DFT results

optB88-vdW gives orthorhombic Y2Pt2Au (No. 71) (remark: doubtful: the average over energy may be far from the value at the Fermi level itself, and can even change the other way) a density of states N(E) averaged over approximately E_F ± 0.2 eV of 0.448 states/eV per atom. DFT (LDA) gives tetragonal YTi2Rh3 (No. 123) (at the lattice parameters of YHf2Rh3) a density of states N(E) averaged over approximately E_F ± 0.2 eV of 0.946 states/eV per atom. DFT-r2SCAN predicts that orthorhombic TaNbP2 (No. 25) (-1.5% (010) biaxial strain) has a density of states N(E) averaged over approximately E_F ± 0.2 eV of 0.097 states/eV per atom, an elastic strain energy of 7.781 meV/atom and a mean biaxial stress (tension positive) of -5.294 GPa. vdW-DF predicts that YCoSi (P4/nmm) has a density of states N(E) averaged over approximately E_F ± 0.2 eV of 0.897 states/eV per atom, a spin polarisation near the Fermi level of 17.32 % and a largest local magnetic moment (spin contribution) of 0.130 μB. DFT-r2SCAN predicts that PtMn (R-3m) (remark: not the ground state; doubtful) has a density of states N(E) averaged over approximately E_F ± 0.2 eV of 1.241 states/eV per atom and an average Fermi velocity of 3.383 10⁵ m/s. AM05 gives tetragonal BaV2P2 (No. 139) a density of states N(E) averaged over approximately E_F ± 0.2 eV of 0.654 states/eV per atom. r²SCAN+SOC predicts that cubic Ti6CuPd (No. 200) has a density of states N(E) averaged over approximately E_F ± 0.2 eV of 1.214 states/eV per atom. MS2 gives tetragonal NiCo2Al3 (No. 123) a density of states N(E) averaged over approximately E_F ± 0.2 eV of 0.556 states/eV per atom. DFT-HSE06 gives rutile MoO2 (P42/mnm) a density of states N(E) averaged over approximately E_F ± 0.2 eV of 0.074 states/eV per atom, a spin polarisation near the Fermi level of 100 % and a largest local magnetic moment (spin contribution) of 1.353 μB. WC gives tetragonal Mo3W2Ru (No. 123) (at the lattice parameters of Ta3W2Ru) a density of states N(E) averaged over approximately E_F ± 0.2 eV of 1.022 states/eV per atom. vdW-DF3-opt2 gives tetragonal TiNi5Al4 (No. 123) (at the lattice parameters of ScNi5Al4) a density of states N(E) averaged over approximately E_F ± 0.2 eV of 0.681 states/eV per atom. DFT (LDA) gives CaYSe2 (R-3m) a density of states N(E) averaged over approximately E_F ± 0.2 eV of 0.377 states/eV per atom and an average Fermi velocity of 6.145 10⁵ m/s. DFT (LDA) predicts that orthorhombic Zr3MoN4 (No. 25) has a density of states N(E) averaged over approximately E_F ± 0.2 eV of 0.438 states/eV per atom. vdW-DF-C09 gives tetragonal BaSb2O6 (No. 123) (+2% biaxial strain in (001), no Poisson relaxation) a density of states N(E) averaged over approximately E_F ± 0.2 eV of 0.354 states/eV per atom, an elastic strain energy of 10.31 meV/atom and a mean biaxial stress (tension positive) of 5.118 GPa. DFT-HSE06 gives L12 Mn3Ge (Pm-3m) a density of states N(E) averaged over approximately E_F ± 0.2 eV of 0.576 states/eV per atom, a spin polarisation near the Fermi level of -53.82 % and a largest local magnetic moment (spin contribution) of 4.334 μB. In the lab, it shows an ordered moment of 0.87 μB (powder, for Mn, saturation magnetisation per Mn). DFT-HSE06 predicts that tetragonal Nb2Ge3 (No. 139) (at the lattice parameters of W2Ge3) has a density of states N(E) averaged over approximately E_F ± 0.2 eV of 0.388 states/eV per atom. AM05 gives cubic TaWTiRu (No. 216) (at the lattice parameters of TaWMoRu) a density of states N(E) averaged over approximately E_F ± 0.2 eV of 0.551 states/eV per atom and an average Fermi velocity of 4.658 10⁵ m/s. DFT-HSE06 gives BaNi3 (R-3m) (-1% uniaxial strain along [0001]) a density of states N(E) averaged over approximately E_F ± 0.2 eV of 0.555 states/eV per atom, an average Fermi velocity of 4.523 10⁵ m/s, an elastic strain energy of 0.707 meV/atom and a uniaxial stress σ (positive in tension) of -1.206 GPa. r²SCAN+rVV10 gives cubic AuNi (No. 221) a density of states N(E) averaged over approximately E_F ± 0.2 eV of 1.204 states/eV per atom and an average Fermi velocity of 2.869 10⁵ m/s. r²SCAN+D3(BJ) predicts that orthorhombic MgLa2 (No. 63) (-0.5% (001) biaxial strain) has a density of states N(E) averaged over approximately E_F ± 0.2 eV of 1.103 states/eV per atom. r²SCAN+rVV10 gives trigonal TiNbGeC (No. 164) a density of states N(E) averaged over approximately E_F ± 0.2 eV of 0.410 states/eV per atom. OFR2 predicts that ScAgZnAl (F-43m) (+1% biaxial strain in the (001) plane) (remark: doubtful: the average over energy may be far from the value at the Fermi level itself, and can even change the other way) has a density of states N(E) averaged over approximately E_F ± 0.2 eV of 0.298 states/eV per atom. DFT (LDA) gives trigonal GeSi2C2Sn (No. 156) (strained +1.8% in shear between [1-100] and [11-20]) a density of states N(E) averaged over approximately E_F ± 0.2 eV of 0.144 states/eV per atom. DFT-r2SCAN gives anti-NiAs-type NbN (-0.5% (11-20) biaxial strain) a density of states N(E) averaged over approximately E_F ± 0.2 eV of 0.183 states/eV per atom, an average Fermi velocity of 4.589 10⁵ m/s, an elastic strain energy of 1.149 meV/atom and a mean biaxial stress (tension positive) of -3.509 GPa. AM05 gives rhombohedral Mg2PtZn3 (No. 166) a density of states N(E) averaged over approximately E_F ± 0.2 eV of 0.261 states/eV per atom. DFT-HSE06 predicts that cubic Ag3BiSe4 (No. 215) has a density of states N(E) averaged over approximately E_F ± 0.2 eV of 0.211 states/eV per atom, a polycrystalline shear modulus in the Voigt-Reuss-Hill approximation of 11.18 GPa, an aggregate Young's modulus Y (VRH) of 30.88 GPa, a C11 of 51.53 GPa, a C12 of 39.36 GPa and a C44 of 16.78 GPa. AM05 gives cubic La7In (No. 225) a density of states N(E) averaged over approximately E_F ± 0.2 eV of 1.268 states/eV per atom. DFT-HSE06 gives cubic Ni2AuSn (No. 225) a density of states N(E) averaged over approximately E_F ± 0.2 eV of 0.352 states/eV per atom and an average Fermi velocity of 10.12 10⁵ m/s. DFT-r2SCAN gives GaAl3N3Sb (P3m1) a density of states N(E) averaged over approximately E_F ± 0.2 eV of 0.126 states/eV per atom. r²SCAN+rVV10 predicts that orthorhombic Rb2AuBr3Cl (No. 38) has a density of states N(E) averaged over approximately E_F ± 0.2 eV of 0.436 states/eV per atom. rSCAN gives tetragonal Mo2VRh (No. 123) (at the lattice parameters of Ta2VRh) a density of states N(E) averaged over approximately E_F ± 0.2 eV of 1.118 states/eV per atom and an average Fermi velocity of 2.923 10⁵ m/s. SCAN gives tetragonal Y5Zn (No. 123) a density of states N(E) averaged over approximately E_F ± 0.2 eV of 1.355 states/eV per atom.